DFT results

- FeCoNi, (010) film, about 9 Å thick (on the ordered crystal's own axes): DFT-PBEsol a-axis lattice constant 2.439 Å, lattice parameter b 7.454 Å, mean NN distance 2.431 Å, z_max − z_min of the atomic positions 6.992 Å
- CaCu5-type GdCo5: DFT-PBEsol a-axis lattice constant 4.836 Å, cell parameter along the c axis 3.907 Å, crystallographic density Dx 9.482 g cm⁻³, mean NN distance 2.466 Å, average distance between Co and its 6 nearest neighbours 2.405 Å; vs experiment: a = 4.973, c = 3.969 Å (CaCu5 type), density 8.828 g/cm³ (CaCu5 type, X-ray density)
- Ba2RuNbO6 (P4/mmm, no. 123): DFT-PBE a-axis lattice constant 4.099 Å, cell parameter along the c axis 8.095 Å
- rhombohedral aluminum carbide: DFT (LDA) a-axis lattice constant 3.312 Å, cell parameter along the c axis 24.77 Å; vs experiment: a = 3.33, c = 24.89 Å (X-ray diffraction)
- Bi2Sb2SeTe5, Sn substituting for Sb in a sheet, 1 in 4: DFT-PBEsol a-axis lattice constant 4.250 Å, lattice parameter b 7.341 Å, z_max − z_min of the atomic positions 7.461 Å, mean dopant–neighbour distance over the 6 closest atoms 3.000 Å, relative variation of the area per atom 0.134 %
- Ba2TiZrO6 (P4/mmm, no. 123): DFT-PBEsol a-axis lattice constant 5.764 Å, cell parameter along the c axis 4.112 Å, crystallographic density Dx 6.196 g cm⁻³, mean NN distance 2.180 Å, average distance between Ba and its 12 nearest neighbours 2.891 Å
- ordered W0.5Mo0.5Te2 (P-3m1, no. 164), vanadium at the tungsten position, 1 out of 6: rev-vdW-DF2 a-axis lattice constant 3.542 Å, cell parameter along the c axis 28.01 Å, mean dopant–neighbour distance over the 6 closest atoms 2.695 Å, volumetric strain based on volume per atom -0.248 %
- Cd5HgS2Se4 (P3m1), In substituting for Cd (site 4 of 5), 20% In: DFT-PBE a-axis lattice constant 4.373 Å, cell parameter along the c axis 21.43 Å, mean dopant–neighbour distance over the 4 closest atoms 2.723 Å, volumetric strain based on volume per atom 2.974 %
- silver copper sulfide (Cmcm, no. 63): DFT-PBE a-axis lattice constant 3.985 Å, lattice parameter b 6.861 Å, cell parameter along the c axis 8.470 Å, crystallographic density Dx 5.836 g cm⁻³, mean NN distance 2.336 Å, shortest interatomic contact 2.283 Å; vs experiment: a = 4.06, b = 6.66, c = 7.99 Å (diffraction, on the paper's own axes), density 6.194 g/cm³ (stromeyerite, X-ray density)
- body-centered cubic tungsten: DFT-PBEsol a-axis lattice constant 3.156 Å, crystallographic density Dx 19.41 g cm⁻³, mean NN distance 2.734 Å, average distance between W and its 8 nearest neighbours 2.734 Å; vs experiment: a = 3.165 Å (α, bcc, 298 K), density 19.25 g/cm³ (near STP)
- L12 FeNi3: DFT-PBEsol a-axis lattice constant 3.487 Å; vs experiment: a = 3.545 Å (AuCu3 I type (L1_2))
- tetragonal zircon bismuth vanadate: DFT-PBEsol a-axis lattice constant 7.303 Å, cell parameter along the c axis 6.412 Å, crystallographic density Dx 6.290 g cm⁻³, mean NN distance 1.828 Å, average distance between Bi and its 8 nearest neighbours 2.439 Å; vs experiment: a = 7.305, c = 6.463 Å (300 K, synchrotron powder XRD), density 6.25 g/cm³ (dreyerite, X-ray)
- WMoSSe3 (Cm, no. 8), P_{S} (next to 1 Mo and 2 W), 1 out of 4: PBE+D3(BJ) a-axis lattice constant 25.53 Å, lattice parameter b 3.261 Å, cell parameter along the c axis 5.638 Å, mean dopant–neighbour distance over the 3 closest atoms 2.418 Å, volumetric strain based on volume per atom -0.758 %
- Zn2PBr, 2D form: DFT-PBEsol a-axis lattice constant 3.958 Å, z_max − z_min of the atomic positions 3.625 Å
- tin diselenide, 2D form: DFT-PBE a-axis lattice constant 3.862 Å, z_max − z_min of the atomic positions 3.188 Å
- diruthenium phosphide (Pnma, no. 62): DFT-PBEsol a-axis lattice constant 5.826 Å, lattice parameter b 3.836 Å, cell parameter along the c axis 6.928 Å, crystallographic density Dx 10.00 g cm⁻³, mean NN distance 2.271 Å, shortest interatomic contact 2.258 Å; vs experiment: a = 5.902, b = 3.859, c = 6.896 Å (diffraction, on the paper's own axes), density 9.855 g/cm³ (x-ray)
- LiF2H (R-3m, no. 166), Na_{Li}, 1 out of 16: DFT-PBE a-axis lattice constant 3.077 Å, cell parameter along the c axis 13.30 Å, mean dopant–neighbour distance over the 6 closest atoms 2.254 Å, volumetric strain based on volume per atom 2.597 %
- YNbO4 (P2/c): DFT-PBE a-axis lattice constant 5.134 Å, lattice parameter b 5.485 Å, cell parameter along the c axis 5.341 Å, crystallographic density Dx 5.456 g cm⁻³, mean NN distance 1.978 Å, cell angle beta (conventional cell) 95.87 deg; vs experiment: YNbO4 (β-fergusonite, C2/c): density 5.57 g/cm³ (calculated from cell)
- Pb2ZnO3 (P4mm), In substituting for Pb (site 3 of 4), 25% In: rev-vdW-DF2 a-axis lattice constant 4.000 Å, cell parameter along the c axis 13.31 Å, mean dopant–neighbour distance over the 4 closest atoms 2.237 Å, volumetric strain based on volume per atom -1.099 %
- SnSSe (P-3m1, no. 164): PBE+D3(BJ) a-axis lattice constant 3.754 Å, cell parameter along the c axis 23.62 Å, crystallographic density Dx 5.293 g cm⁻³, mean NN distance 2.642 Å, average spacing between adjacent layers 5.906 Å
- 6R-calcium disilicide: DFT-PBEsol a-axis lattice constant 3.853 Å, cell parameter along the c axis 29.85 Å; vs experiment: a = 3.89, c = 30.53 Å (C12)
- Ni2GeNb (Pmmn, no. 59): DFT-PBE a-axis lattice constant 3.980 Å, lattice parameter b 5.140 Å, cell parameter along the c axis 5.325 Å, crystallographic density Dx 8.625 g cm⁻³, mean NN distance 2.501 Å, shortest interatomic contact 2.440 Å
- SnSi5C4Ge2 (P3m1, no. 156): DFT-PBE a-axis lattice constant 3.420 Å, cell parameter along the c axis 17.37 Å
- LiC (Immm), B substituting for C, 1 in 16: DFT-PBEsol a-axis lattice constant 3.584 Å, lattice parameter b 4.826 Å, cell parameter along the c axis 5.334 Å, average distance from the dopant site to its nearest neighbor 1.373 Å, volumetric strain based on volume per atom 1.189 %